Calculations on IrSn2 (space group Fm-3m) with DFT-r2SCAN yield a rigidity modulus of 34.3 GPa, an elastic modulus of 94.6 GPa, a lateral contraction ratio ν of 0.38, a density of 11.1 g/cc, a hydrostatic bulk modulus of 129 GPa and an elastic anisotropy (universal index) of 0.13. Calculations on ScTaC₂ (scandium tantalum carbide) (space group #166) with DFT-r2SCAN yield an enthalpy of formation of -0.83 eV/atom. Calculations on Zr3Co2AuAl3 (space group P-62m) with DFT-r2SCAN yield a stiffness matrix element C11 of 247 GPa, a stiffness matrix element C12 of 70.8 GPa, a stiffness matrix element C13 of 106 GPa, a stiffness matrix element C33 of 199 GPa and a stiffness matrix element C44 of 104 GPa. Calculations on BaPtAs₂O₈ (space group #12) with DFT-r2SCAN yield an average Bader volume of Ba of 25.4 Å^3, an average Bader volume of Pt of 12.1 Å^3, an average Bader volume of As of 8.1 Å^3 and an average Bader volume of O of 14.8 Å^3. Calculations on the Ti-V-Ir compound Ti₅VIr₄ (space group #51) with DFT-r2SCAN yield a d ln M/d ln V of 3.84 and a hydrostatic bulk modulus of 198 GPa. With DFT-r2SCAN, we obtain for Nb5MnRu6 (space group Immm) a Vzz(Mn) of 0.46 ×10²¹ V/m², a η of the EFG at Mn of 0.09, a magnitude of the Mn quadrupole coupling constant of 3.65 MHz and a highest Mn NQR frequency of 1.09 MHz. With DFT-r2SCAN, we obtain for Ta₂LiSbO₈ (space group #65) a cell volume per atom of 11.3 Å^3/atom. With DFT-r2SCAN, we obtain for potassium metaarsenate (KAsO₃) (space group #19) a calculated Eg of 4.18 eV. With DFT-HSE06, we obtain for Ra₂Sc₂O₅ (radium scandium oxide) (space group #55) a calculated Eg of 4.01 eV. With r2SCAN+rVV10, we obtain for MoWSe₃S (space group #156) a mean atoms-in-molecules (AIM) charge on W of 1.16 e, a mean atoms-in-molecules (AIM) charge on Mo of 1.20 e, a mean atoms-in-molecules (AIM) charge on Se of -0.56 e and a mean atoms-in-molecules (AIM) charge on S of -0.68 e. Calculations on CsTl(SO4)2 (space group R-3) with r2SCAN + spin-orbit coupling yield a spin splitting ΔEVB of 0.00 meV, a spin-splitting parameter α of the valence band of 0.00 eV Å, a magnitude of the conduction-band spin splitting of 0.00 meV and a linear spin-splitting coefficient of the conduction band of 0.00 eV Å. With r2SCAN+rVV10, we obtain for InKSiSe₃ (space group #2) a per-atom electron population of the occupied K(3p) states of 6.0, a VBM-referenced center of mass of the occupied K 3p partial DOS of -14.29 eV, a per-atom electron population of the occupied In(5s) states of 1.8, a VBM-referenced center of mass of the occupied In 5s partial DOS of -3.27 eV, a per-atom electron population of the occupied In(5p) states of 1.1 and a per-atom electron population of the occupied Si(3p) states of 2.3. With DFT-r2SCAN, we obtain for the La-Pt-Ga compound La₂Pt₂Ga (space group #65) a ratio of absorption cross-section to particle volume for a small sphere suspended in water at wavelengths of 400 to 700 nm of 18 μm²/μm³ and a ratio of absorption cross-section to particle volume for a small sphere suspended in water at wavelengths of 700 to 1350 nm of 6.0 μm²/μm³. With r2SCAN+rVV10, we obtain for CsLi₂BaBr₅ (cesium lithium barium bromide) (space group #123) a mean atoms-in-molecules (AIM) charge on Cs of 0.86 e, a mean atoms-in-molecules (AIM) charge on Li of 0.91 e, a mean atoms-in-molecules (AIM) charge on Ba of 1.56 e and a mean atoms-in-molecules (AIM) charge on Br of -0.85 e. With DFT-HSE06, we obtain for FrNa₄Hg₃F₁₂ (francium sodium mercury fluoride) (space group #204) a calculated Eg of 0.00 eV. With DFT-r2SCAN, we obtain for Fe3Ir (space group R-3m) a magnetic moment per atom of 2.38 Bohr magnetons per atom. Calculations on K₃Ba₂OsO₆ (potassium barium osmium oxide) (space group #12) with DFT-r2SCAN yield a formation energy relative to the convex hull of 35 meV/atom, an atomisation energy per atom of 4.57 eV/atom, a density of 5.29 g/cc and a formation energy with SOC of -1.923 eV/atom. With r2SCAN+rVV10, we obtain for AgCd₂GaSe₄ (silver cadmium gallium selenide) (space group #121) a hole effective mass in the ab plane of 0.98 m₀ and a hole effective mass along the c axis of 0.50 m₀. Calculations on silver orthoarsenate (Ag₃AsO₄) (space group #161) with r2SCAN shifted to the HSE06 gap yield a refractive index extrapolated to infinite wavelength of 2.10, an electronic contribution to the dielectric constant of 4.41, an index of refraction n for 589 nm light of 2.24, a long-wavelength birefringence of 0.009, a Δn(589 nm) of 0.041 and an E_onset (direct absorption, α = 1/μm) of 1.90 eV. Calculations on the Ca-Ni-Pt compound CaNiPt (space group #74) with DFT-r2SCAN yield a magnetic moment per atom of 0.00 Bohr magnetons per atom. Measurements on MgSc2S4 (Fd-3m) find a volume of 21.43 Å³/atom (diffraction). With DFT-r2SCAN, we obtain for magnesium scandium sulfide (MgSc₂S₄) (space group #62) a cell volume per atom of 21.3 Å^3/atom. Calculations on VFe₆Ge (vanadium iron germanide) (space group #123) with DFT-r2SCAN yield a m(V) of -1.60 μB and a m(Ge) of -0.07 μB. With r2SCAN+U, we obtain for RbCrC₂O₆ (space group #148) a m(Cr) of 2.47 μB. With r2SCAN+U, we obtain for MgHfV₂O₆ (magnesium hafnium vanadium oxide) (space group #1) a stiffness matrix element C44 of 93.5 GPa, a stiffness matrix element C55 of 84.7 GPa, a stiffness matrix element C66 of 91.3 GPa, a stiffness matrix element C14 of 0.3 GPa, a stiffness matrix element C15 of 1.6 GPa and a stiffness matrix element C16 of -12.4 GPa.